First-principles data

Q: What does HSE06+D3 give for RuIn3 (P42/mnm)?
A: The theoretical smallest direct gap is 1.08 eV.

Task: estimate the optB86b-vdW result for rock-salt SrTe (Fm-3m).
Answer: theoretical smallest direct gap 2.44 eV
In the lab, it shows a smallest direct gap of 3.6 eV (optical spectroscopy).

Task: estimate the HSE06+D3 result for stannite-type copper cadmium tin selenide.
Answer: theoretical smallest direct gap 0.77 eV
In the lab, it shows a band gap of 0.94 eV (stannite, 300 K, direct, average or recommended value).

Q: What does B3LYP give for B3 beryllium telluride?
A: The theoretical smallest direct gap is 4.95 eV.
In experiments on it, the smallest direct gap is 4.1 eV (298 K).

Task: estimate the QSGW result for antimony telluroiodide (SbTeI) (C2/m) (on the r2SCAN+rVV10 structure).
Answer: theoretical smallest direct gap 1.98 eV

Task: estimate the vdW-DF2 result for hexagonal GaInO$_{3}$.
Answer: theoretical smallest direct gap 1.12 eV
In experiments on GaInO3 (β-Ga2O3 type, C2/m), the band gap is 3.3 eV (approximate).

Task: estimate the BLYP result for iodine monochloride (ICl) (P2$_{1}$/c) (remark: it relaxed far from the starting structure).
Answer: theoretical smallest direct gap 1.90 eV

Q: What does HSEsol give for YAB (YAl3(BO3)4) (R32)?
A: The theoretical smallest direct gap is 7.41 eV.
In experiments on YAl3(BO3)4 (R32), the optical gap is 7.5 eV (ultraviolet transmission cutoff).

Task: estimate the DFT (PBEsol) result for silver phosphate (Ag$_{3}$PO$_{4}$) (P$\bar{4}$3n).
Answer: theoretical smallest direct gap 0.19 eV

Task: estimate the DD-RSH-CAM with spin-orbit coupling result for defect chalcopyrite ZnGa2S4 (I-4) (on the r2SCAN structure).
Answer: theoretical smallest direct gap 4.12 eV

Task: estimate the QSGW with the vertex result for sphalerite zinc selenide (on the r2SCAN structure).
Answer: theoretical smallest direct gap 3.00 eV
In the lab, it shows a band gap of 2.67 eV (300 K, direct).

Q: What does DD-r²SCANH with spin-orbit coupling give for alpha-Bi2O3 (P21/c) (on the r2SCAN structure)?
A: The theoretical smallest direct gap is 3.68 eV.
Measurements on Bi2O3 (β, tetragonal, P-421c) find a band gap of 2.58 eV.

Q: What does vdW-DF3-opt2 give for antifluorite Na2S (Fm-3m)?
A: The theoretical smallest direct gap is 2.43 eV.

Task: estimate the r²SCANh result for InSb$_{2}$S$_{4}$Cl (C2/m) (on the r2SCAN+rVV10 structure).
Answer: theoretical smallest direct gap 2.30 eV
In the lab, it shows a band gap of 1.8 eV (UV-vis diffuse reflectance).

Task: estimate the r²SCANh result for chalcopyrite cadmium tin phosphide (I$\bar{4}$2d) (on the r2SCAN+rVV10 structure).
Answer: theoretical smallest direct gap 1.30 eV
Measurements on CdSnP2 (I-42d) find a band gap of 1.17 eV (chalcopyrite).

Task: estimate the rev-vdW-DF2 result for bertrandite Be$_{4}$Si$_{2}$O$_{9}$H$_{2}$.
Answer: theoretical smallest direct gap 6.03 eV